Within Boltzmann equation in r2SCAN, tetragonal Mg2P4SiSn (I-4) is found to have a fraction of the phonon thermal conductivity carried by interband tunneling at 300 K (r2SCAN BTE) of 0.52 %, a κ_ph anisotropy (most conductive over least conductive direction) at T = 300 K in r2SCAN of 1.02, a minimum over directions of the r2SCAN lattice thermal conductivity (LTC) at 300 K of 16.68 W m⁻¹ K⁻¹, a mean relative phonon linewidth at 300 K (r2SCAN) of 0.6 % and a directionally averaged lattice thermal conductivity κ_L at 300 K from the r2SCAN phonon BTE of 16.92 W m⁻¹ K⁻¹.

trigonal F6Mg2Mn (P-31m) was studied in r²SCAN, where its max. atomic moment equals 4.30 μB, its J_s equals 0.00 T and its E(lowest non-FM order) − E(FM) equals -1 meV per magnetic atom.

the orthorhombic molybdenum hexafluoride (110) surface (Pnma) was studied in r2SCAN+rVV10, where its surface energy σ equals 0.1 J/m².

Within rev-vdW-DF2, orthorhombic CFLaN2 (Cmcm) is found to have a theoretical energy band gap of 2.7 eV.

monoclinic Br2O5Sb4 (P21/c) was studied in DD-r2SCANH with spin-orbit coupling, where its theoretical energy band gap equals 3.6 eV. When Br2O5Sb4 (P21/c) is measured, the band gap is 3.4 eV (powder, UV-vis absorption edge).

Within AMSET (on r2SCAN's bands), CaAl4O7 (C2/c) is found to have a photodiode electron mobility μ_n of 41.3 cm² V⁻¹ s⁻¹ and a photodiode hole mobility μ_h of 3.0 cm² V⁻¹ s⁻¹.

monoclinic cesium hexachloroniobate(V) (C2/c) was studied in HSE06, where its theoretical minimum direct band gap equals 3.41 eV.

TiPo (P63/mmc) was studied in r²SCAN, where its ΔH_f equals -0.4 eV/atom.

Within r²SCAN, orthorhombic HgNSr2 (Cmcm) is found to have a spin polarization of the current (negative for minority spin) of 0.00 %, a lowest intraband plasma frequency over all polarization directions of 1.13 eV, a largest plasma energy ħω_p along any direction of 3.37 eV, a resistivity–mean free path product of 31.1 10⁻¹⁶ Ω m², a ρ_0λ along the optimal transport axis of 22.1 10⁻¹⁶ Ω m² and a worst-axis ρλ product of 113.8 10⁻¹⁶ Ω m².

Sc6Co5 (Immm) was studied in r²SCAN, where its volume per atom equals 17 A^3/atom.

Within r²SCAN, NbRu (P4/mmm) is found to have a density of 10.19 g/cc, an energy relative to competing phases of 94 meV per atom, an E_coh of 6.58 eV/atom and a DOS(E_F) of 1.14 per eV per atom.

orthorhombic silicon monosulfide (Pnma) was studied in r2SCAN+D4, where its magnetization M equals 0.0 μB/atom.

cubic Cu4Se4Ti (P-43m) was studied in r²SCAN, where its density equals 5.80 g/cc, its energy relative to competing phases equals 6 meV per atom and its E_coh equals 3.95 eV/atom.

cubic BiCTi3 (Pm-3m) was studied in r²SCAN, where its bulk modulus B_0 equals 133 GPa.

La2W2O9 (P-1) was studied in HSE06, where its ΔH_f equals -2.8 eV/atom. Experiment gives La2W2O9 (P-1) a formation enthalpy of -3707 kJ/mol.

BaGa2O4 (Pmmn) (temperature: 300, mass of: Ga, mass: 52.0) was studied in Boltzmann equation in PET-OMat, on a structure that the potential relaxed and DFT didn't, with Ga's mass set to 52, where its MLIP-BTE ⟨κ_l⟩ at 300 K with one element assigned a different mass equals 3.81 W m⁻¹ K⁻¹, its maximum directional κ_lat at T = 300 K from the phonon BTE with an ML potential and an artificial mass for one element equals 3.90 W m⁻¹ K⁻¹, its smallest eigenvalue of κ_lat (MLIP, phonon BTE, T = 300 K, one element's mass altered) equals 3.65 W m⁻¹ K⁻¹, its lattice thermal conductivity anisotropy ratio κ_max/κ_min at 300 K (BTE, machine-learned potential, one element's mass changed) equals 1.07, its average isotopically pure lattice thermal conductivity at 300 K (BTE, machine-learning potential, atomic mass of one element changed) equals 3.82 W m⁻¹ K⁻¹ and its mean relative phonon linewidth at 300 K (BTE, machine-learning potential, one element's mass changed) equals 3.39 %.

cubic Ca6O8Ti (Fm-3m) was studied in r²SCAN, where its lattice contribution to the thermal conductivity at 300 K, maximized over direction (Boltzmann equation, r2SCAN functional) equals 7.97 W m⁻¹ K⁻¹.

tetragonal O9SrV4 (P4/n) (temperature: 600) was studied in Boltzmann equation in the hybrid HSE06 (remark: without scattering by spins), where its mean phonon thermal conductivity at 600 K from Boltzmann transport with the HSE06 hybrid functional equals 3.20 W m⁻¹ K⁻¹, its lowest directional lattice thermal conductivity at 600 K from the Boltzmann transport equation with HSE06 equals 1.58 W m⁻¹ K⁻¹ and its ratio of largest to smallest principal lattice thermal conductivity at 600 K from the phonon Boltzmann equation at the HSE06 level equals 2.54.

Within r²SCAN, Sc2PdCu2 (I4/mmm) is found to have a ρ_ph(300 K) along the best-conducting direction (r2SCAN, SOC-corrected where applicable) of 11.37 μΩ cm.

α-O4TeV (P21/c) was studied in r2SCAN+U+rVV10 (remark: the magnetic order is undecided), where its magnetization M equals 0.2 μB/atom.

Within HSE06, trigonal Mg3Nb6O11 (P-3m1) is found to have a ΔH_f of -2.6 eV/atom.

Within r²SCAN, the tetragonal Ge2HoRh2 (001) surface (I4/mmm) is found to have a surface energy σ of 1.3 J/m².

Within r²SCAN, tetragonal Ga2SiTe (I-42d) is found to have a volume per atom of 26 A^3/atom.

orthorhombic Ge2LiN3 (Cmc21) was studied in r²SCAN, where its volume per atom equals 11 A^3/atom.